Compound & Symmetry & Case & experimental value & Functional & Remark & Result \\
\hline
Y$_4$CaSrO$_8$ & #216 & - & - & LDA (VWN) & - & conduction-band effective mass 0.44 mₑ \\
SnSTe & Pmc21 & - & - & TASK & - & computed bandgap 0.00 eV \\
Ir$_2$SrGe$_2$ & #139 & - & - & r2SCAN meta-GGA & - & a 4.199 Å; c lattice constant 10.81 Å; theoretical density 10.76 g/cm3; ⟨d$_{NN}$⟩ 2.626 Å; minimum interatomic distance 2.460 Å \\
(001) HfB$_{12}$ surface & #225 & 7.3 Å thin film & - & TM & - & D(E) averaged from about 0.2 eV below to about 0.2 eV above E$_F$ 0.215 states/eV per atom \\
(010) Ga$_3$PtSc$_2$YGe$_2$ surface & #38 & 11.9 Å thin film & - & SevenNet-0 (machine-learned potential) & - & surface energy γ 0.95 J/m² \\
Sn$_3$ZrSSe$_7$ & #1 & - & - & rVV10 & - & a 3.897 Å; lattice constant b 6.784 Å; c lattice constant 12.65 Å \\
Ti3MoCo2Si3 & Amm2 & (010) surface, 10.7 Å film & - & r2SCAN+rVV10 & - & work function φ 4.17 eV \\
(101) GaPtZr$_4$ surface & #124 & 8.4 Å thin film & - & DFT (PBEsol) & - & D(E) averaged from about 0.2 eV below to about 0.2 eV above E$_F$ 1.077 states/eV per atom \\
CsSrBiBr6 & P312 & (11-20) surface, 15.3 Å film & - & HISS & - & ionization potential (IP) 7.68 eV \\
BiMnO$_4$ & - & (110) film, approximately 8 Å thick, indexed in the ordered unit cell, with S on the outermost O sites & - & r2SCAN meta-GGA & - & work function φ 5.72 eV \\
Ta$_3$HfSi$_2$ & #42 & Hf$_{Ta}^{0}$ defect (next to 4 Hf, 4 Si and 7 Ta), 36 atoms per supercell, pure elements as reference & - & PET-OMat-S (machine-learned potential) & - & energy of formation -0.15 eV \\
calcium titanate-type Al$_2$MgO$_4$ & - & Na$_{Al}$ defect, sublattice concentration 1/12 & - & r2SCAN meta-GGA & - & ΔE$_{sub}$ 8.58 eV \\
NiPdPtFe & #119 & Fe$_{Ni}^{0}$ defect, supercell of 32 atoms & - & r2SCAN+rVV10 & - & D(E) averaged from about 0.4 eV below to about 0.4 eV above E$_F$ 0.707 states/eV per atom; spin polarisation in the vicinity of the Fermi level -61.28 %; total spin magnetic moment of the cell 41.39 μ_B; highest spin magnetic moment among all atomic sites 3.439 μ_B \\
(010) KBr$_3$ surface & #2 & 12.3 Å thin film & - & DFT-LDA & - & ionization potential (IP) 6.06 eV \\
ZrTiTe4 & P2/m & - & - & optB88-vdW & - & D(E) averaged from about 0.4 eV below to about 0.4 eV above E$_F$ 0.460 states/eV per atom \\
NaFrH$_2$ & #129 & Vac$_{H}^{0}$ defect (4-fold site), 32 atoms per supercell, pure elements as reference & - & r2SCAN meta-GGA & - & energy of formation 1.05 eV \\
Pt$_3$Sn$_2$S$_3$Se$_7$ & #156 & S$_{Se}^{0}$ defect (site 3 of 7), 45 atoms per supercell, pure elements as reference & - & DFT-LDA & doubtful: it includes the strain energy of another functional's geometry & energy of formation -0.43 eV \\
scheelite-type YVO4 & I41/a & - & YVO4 (zircon, I41/amd): band gap = 3.8 eV (single crystal, optical absorption and reflectance) & HSE06 hybrid DFT & - & computed largest energy gap near the Fermi level 4.535 eV; computed HOMO-LUMO gap 4.535 eV \\
Ga$_4$Pt$_{13}$Y$_6$ & #229 & Au$_{Pt}$ defect (next to 6 Y), sublattice concentration 1/26 & - & r2SCAN+rVV10 & doubtful: it includes the strain energy of another functional's geometry & ΔE$_{sub}$ 1.07 eV \\
AlMn$_4$Ge & #26 & Zn$_{Al}$ defect, sublattice concentration 1/4 & - & DFT (PBEsol) & doubtful: it relaxed to a cell whose proportions differ from the given one's by over 8% & D(E) averaged from about 0.4 eV below to about 0.4 eV above E$_F$ 0.953 states/eV per atom; spin polarisation in the vicinity of the Fermi level 19.32 %; total spin magnetic moment of the cell 28.3 μ_B; highest spin magnetic moment among all atomic sites 2.008 μ_B \\
Ir2Ni & Pnma & (001) surface, 3.9 Å film & - & DFT-LDA & - & computed bandgap 0.00 eV \\
(100) AuAgRb$_2$H$_6$ surface & #139 & 11.7 Å thin film & - & LAK & - & conduction band minimum below the vacuum level 1.98 eV \\
Ta3Ti2V2C7 & R-3m & - & - & OFR2 & - & D(E) averaged from about 0.4 eV below to about 0.4 eV above E$_F$ 0.361 states/eV per atom \\
MoTe$_2$ & #187 & Sc$_{Mo}$ defect (site 2 of 3), sublattice concentration 1/12 & undoped MoTe2 (phase not stated): band gap = 1.0 eV (layer-type structure) & HSE06 hybrid DFT & doubtful: a hybrid seldom loses a moment, so this one has probably kept a false state from its start & computed largest energy gap near the Fermi level 0.266 eV; computed HOMO-LUMO gap 0.000 eV; total spin magnetic moment of the cell 0.000 μ_B; highest spin magnetic moment among all atomic sites 0.000 μ_B \\
AlB2-type Zn$_2$Sc & - & - & - & PET-OMAD-S (machine-learned potential) & - & C44 44.71 GPa; Poisson's ratio (Hill) 0.234; polycrystalline P-wave velocity 5.095 km s⁻¹; polycrystalline transverse sound velocity 3.001 km s⁻¹; Debye temperature derived from elastic moduli 387.6 K \\
Sn$_4$PtIr$_3$La$_2$ & #115 & Vac$_{Sn}^{0}$ defect (site 2 of 3), supercell of 30 atoms & - & DFT (PBEsol) & - & D(E) averaged from about 0.4 eV below to about 0.4 eV above E$_F$ 0.701 states/eV per atom \\
LaCu3Ga4 & P4/mmm & neutral H interstitial, 32-atom cell, from the pure elements & - & r2SCAN+SOC & doubtful: it includes the strain energy of another functional's geometry & energy of formation -0.26 eV \\
(001) Sc$_2$SbSe surface & #62 & 20.2 Å thin film & - & optB88-vdW & - & D(E) averaged from about 0.2 eV below to about 0.2 eV above E$_F$ 0.753 states/eV per atom \\
ZrIrSn & Pnma & - & - & DFT-LDA & - & D(E) averaged from about 0.4 eV below to about 0.4 eV above E$_F$ 0.519 states/eV per atom \\
Pt$_3$Mo$_8$W & #10 & Vac$_{Mo}^{0}$ defect (site 4 of 5), supercell of 24 atoms & - & r2SCAN meta-GGA & - & D(E) averaged from about 0.4 eV below to about 0.4 eV above E$_F$ 0.850 states/eV per atom \\
Ni$_2$PdSi$_2$ & #127 & Pd$_{Ni}^{0}$ defect, 30 atoms per supercell, pure elements as reference & - & PET-OMat-S (machine-learned potential) & - & energy of formation 0.34 eV \\
PdKRbBr$_4$ & #47 & - & - & rev-vdW-DF2 & doubtful & computed largest energy gap near the Fermi level 1.283 eV \\